DFT results

## SnOS (space group P213)
PET-OMAD-S (machine-learned potential) results
longitudinal speed of sound in a polycrystal: 4.886 km/s
transverse speed of sound in a polycrystal: 2.130 km/s
elastic Debye temperature: 286.7 K

## wurtzite ZnO (space group P63mc), +3.6% biaxial strain in the (0001) plane
GGA-PBEsol results
longitudinal speed of sound in a polycrystal: 5.634 km/s
transverse speed of sound in a polycrystal: 2.695 km/s
elastic Debye temperature: 392.6 K
measured: unstrained ZnO (P63mc): longitudinal speed of sound = 6.33 km/s, transverse speed of sound = 2.84 km/s (Voigt-Reuss-Hill average of measured elastic constants), Debye temperature = 416 K

## AlGaSb2 (space group P-4m2), (001) plane strained biaxially by -1.2%
GGA-PBEsol results
longitudinal speed of sound in a polycrystal: 4.422 km/s
transverse speed of sound in a polycrystal: 2.477 km/s
elastic Debye temperature: 268.9 K

## diamond (carbon)
GFN1-xTB (tight binding) results
longitudinal speed of sound in a polycrystal: 18.36 km/s
transverse speed of sound in a polycrystal: 11.91 km/s
elastic Debye temperature: 2195 K
measured: longitudinal speed of sound = 18.1 km/s (diamond, 298 K), transverse speed of sound = 12.3 km/s (diamond, derived from measured elastic constants), Debye temperature = 2200 K (diamond, approximate value)